Simulation summary

| Compound | Symmetry | System | Method | Result | measured |
|---|---|---|---|---|---|
| N2 Sc1 Y1 | #123 | - | DFT (r2SCAN) | a-axis length 3.343 Å; lattice parameter c 4.715 Å | - |
| magnesium phosphide (Mg<sub>3</sub>P<sub>2</sub>) | #224 | - | SevenNet-0 (machine-learned potential) | cell volume per atom 22 A^3/atom | volume = 20.75 Å³/atom (diffraction) |
| HfPdSi | Pnma | (001) surface, 15.2 Å film | DFT (PBE) | vacuum work function 3.8 eV | - |
| WSeTe | - | neutral W-on-Te antisite in a sheet, 36-atom cell | DFT (PBEsol) | computed electronic gap between occupied and empty levels 0.000 eV | - |
| Ga1 In1 S3 | #155 | neutral interstitial lithium atom, calculated in a cell of 30 atoms | optB88-vdW | computed electronic gap between occupied and empty levels 0.000 eV | - |
| Bi1 Sb3 Se2 Te4 | #8 | - | PBE+D3(BJ) | mean interlayer d-spacing 9.781 Å | - |
| Fe1 Mn1 Ni2 | #123 | (110) surface plane, film 7.4 angstroms in thickness | DFT (LDA) | vacuum work function 4.4 eV | - |
| Mn3 Sn2 Ta1 V2 | #38 | - | DFT (PBE) | density of states N(E) averaged over approximately E<sub>F</sub> ± 0.4 eV 0.929 states/eV per atom; near-E<sub>F</sub> spin polarization 9.10 %; highest spin moment of any atom 1.729 Bohr magnetons | - |